Computed values

Formula & Space group & Case & Functional & Remark & Result & experiment \\
\hline
Ga2Al3As3Sb2 & Imm2 & (100) surface, 6.2 Å film & MS-B86bl & doubtful: it includes the strain energy of another functional's geometry & surface energy 0.63 J/m² & - \\
Zr3NbC2N2 & R-3m & neutral Zr vacancy (next to 3 C and 3 N), 32-atom cell, from the pure elements & hybrid DFT (HSE06) & doubtful: it includes the strain energy of another functional's geometry & defect formation energy 4.97 eV & - \\
Be$_{2}$CuGaTe$_{4}$ & I$\bar{4}$2m, tetragonal & substitutional Zn on the Ga site, 1 in 4 & DFT (r2SCAN) & - & lattice constant a 5.812 Å; lattice constant c 11.78 Å; mean distance from the doped site to its 4 nearest neighbours 2.620 Å; change in volume per atom -0.365 % & - \\
In$_{12}$GaSn$_{3}$ & P4/mmm, tetragonal & neutral Sn-on-In antisite defect (site 5 of 5), 32-atom cell & DFT-PBEsol & doubtful & density of states within about 0.4 eV of the Fermi level 0.494 states/eV per atom & - \\
Hf$_{2}$Zr$_{2}$MoC$_{5}$ & R3m, rhombohedral & neutral C vacancy (site 4 of 5), 30-atom cell, from the pure elements & DFT-PBEsol & - & defect formation energy -0.47 eV & - \\
Ba$_{3}$SiS$_{5}$ & P$\bar{4}$3m, cubic & - & DFT (r2SCAN) & - & volume 31.5 Å³ per atom & Ba3SiS5 (Pnma): volume 27.44 Å³/atom (diffraction) \\
ordered Cd$_{0.4}$Hg$_{0.6}$Se$_{0.4}$Te$_{0.2}$S$_{0.4}$ & Pm, monoclinic & - & DFT-PBEsol & - & density 6.889 g/cm³; mean distance to the nearest neighbour 2.595 Å; lattice constant a 7.472 Å; lattice constant b 4.308 Å; lattice constant c 17.79 Å; β of the conventional cell 98.01 ° & - \\
ordered Cs$_{0.5}$Rb$_{0.5}$CdSb & P$\bar{3}$m1, trigonal & substitutional Sn on the Sb site, 1 in 8 & r2SCAN+D3(BJ) & doubtful: the moment doesn't fit the electron count, so bands are partly filled on this k-mesh & net spin moment of the cell 0.556 μB; largest spin moment on one atom 0.153 μB & - \\
Cd2HgSe2Te & Imm2 & (010) surface, 11.1 Å film & hybrid DFT (HSE06) & - & theoretical smallest direct gap 1.485 eV & - \\
(001) In$_{4}$GeS$_{3}$ surface & Pmmn, orthorhombic & 8.5 Å film & DFT-PBEsol & - & work function 4.40 eV & - \\
Co$_{2}$CuAl$_{3}$ & P4/mmm, tetragonal & - & DFT (r2SCAN) & - & lowest optical phonon at the zone centre (negative if imaginary) 140.4 cm⁻¹ & - \\
NbSn2S6 & C2/m & - & HSE06+D3(BJ) & - & theoretical band gap 0.00 eV & - \\